Simulation summary

Within PBEsol, MnPtBr6 (R-3, no. 148) is found to have a θD from the mean sound velocity of 195.9 K.

Within HSE06, α-cristobalite SiO2 (P41212) is found to have a volume per atom of 15 Å3/atom. In experiments on it, the volume is 14.11 Å³/atom (10 K, diffraction).

Within r2SCAN, Sc2Ni2GeSi (P-6m2, no. 187) (on the lattice of Nd2Ni2GeSi) is found to have a theoretical band gap of 0.0 eV.

Ag4InGa3Sb4 (Pm, no. 6) was studied in SG4, where its theoretical band gap equals 0.0 eV.